Calculated properties

r²SCAN+U+rVV10 gives a (001)-oriented surface of FeReO₅ (P4/n) an ionization potential of 8.24 eV.

r²SCAN+rVV10 predicts that a (010)-oriented surface of trilithium arsenate (Li₃AsO₄) (Pmn2₁) has an ionization potential of 6.62 eV.

r²SCAN+U+rVV10 predicts that a (010)-oriented surface of sodium cuprate(III) (NaCuO₂) (Pmmn) has an ionization potential of 5.88 eV.

r²SCAN+U+rVV10 predicts that a (101)-oriented surface of vanadium dioxyfluoride (VO₂F) (P2₁/c) has an ionization potential of 8.95 eV.

r²SCAN predicts that a (101)-oriented surface of TiV₂O₇ (C2) has an ionization potential of 8.05 eV.

r²SCAN+rVV10 gives the (01-12) surface of KAuIn2S4 (P-3m1) an ionization potential of 5.32 eV.

r²SCAN gives a (202̄1)-oriented surface of ordered Ge₀.₇₅Si₀.₂₅O₂ (P3₂21) an ionization potential of 7.75 eV.

r²SCAN gives the (001) surface of TiO2(B) (C2/m) an ionization potential of 7.21 eV. Measurements on TiO2 (P42/mnm) find an ionisation energy of 7.57 eV (single crystal, (001) face, UPS work function plus XPS valence-band edge).

r²SCAN+U gives a (121)-oriented surface of CuBeAlO₄ (Pnma) an ionization potential of 6.97 eV.

r²SCAN+rVV10 predicts that a (101̄4)-oriented surface of CaCdS₂ (R3̄m) has an ionization potential of 5.29 eV.

r²SCAN+U gives the (101) surface of Sr5Cu2O8 (I4/mmm) an ionization potential of 4.79 eV.

r²SCAN+rVV10 predicts that the (010) surface of CaYGaGeO6 (Pc) has an ionization potential of 6.67 eV.

r²SCAN predicts that a (112̄0)-oriented surface of 6H-silicon carbide (P6₃mc) has an ionization potential of 5.59 eV. In the lab, SiC (phase not stated) shows an ionisation energy of 6.46 eV (p-type; sum of electron affinity and band gap).

r²SCAN gives a (0001)-oriented surface of AlSi₂S (R3̄m) an ionization potential of 4.61 eV.

r²SCAN+rVV10 predicts that a (010)-oriented surface of CaNb₂Se₄ (Pbcm) has an ionization potential of 1.60 eV.

r²SCAN gives a (100)-oriented surface of rhodium sesquioxide(II) an ionization potential of 4.82 eV.

r²SCAN+rVV10 predicts that a (110)-oriented surface of In₂Ga₄S₉ (P4̄n2) has an ionization potential of 6.28 eV.

r²SCAN+rVV10 predicts that a (100)-oriented surface of TaVO₅ (Pnma) has an ionization potential of 8.56 eV.

r²SCAN+rVV10 gives a (001)-oriented surface of Ag₂HgSnTe₄ (I4̄2m) an ionization potential of 5.14 eV.

r²SCAN+U+rVV10 gives a (0001)-oriented surface of rubidium hexafluorotitanate (Rb₂TiF₆) (P3̄m1) an ionization potential of 8.24 eV.

r²SCAN gives a (001)-oriented surface of TiTa₂O₇ (P1̄) an ionization potential of 6.76 eV.

r²SCAN predicts that a (101̄0)-oriented surface of Sr₃ZrSi₂O₉ (P3̄m1) has an ionization potential of 6.19 eV.

r²SCAN gives a (100)-oriented surface of Ag₄(SO₄)Te (P2₁3) an ionization potential of 6.20 eV.

r²SCAN gives a (101̄7)-oriented surface of Gd₂V₂O₂Se₃ (R3̄m) an ionization potential of 3.86 eV.

r²SCAN predicts that a (011)-oriented surface of yttrium hydride oxide (YHO) (Pnma) has an ionization potential of 5.70 eV.

r²SCAN gives a (100)-oriented surface of LuAgSe₂ (Pnma) an ionization potential of 6.10 eV.

r²SCAN gives a (010)-oriented surface of Li₄ZnWO₆ (C2/m) an ionization potential of 5.39 eV.

r²SCAN predicts that a (001)-oriented surface of NbVO₄ (Pbcn) has an ionization potential of 5.38 eV.

r²SCAN gives the (100) surface of CdBe2Se3 (Fdd2) an ionization potential of 6.14 eV.

r²SCAN+rVV10 predicts that a (100)-oriented surface of Cs₂In₂SiSe₆ (I4/mcm) has an ionization potential of 5.77 eV.

r²SCAN predicts that a (100)-oriented surface of orthorhombic calcium zirconium oxide (Pnma) has an ionization potential of 6.13 eV.

r²SCAN predicts that a (100)-oriented surface of nickel(II) orthosilicate (Ni₂SiO₄) (Pnma) has an ionization potential of 5.21 eV.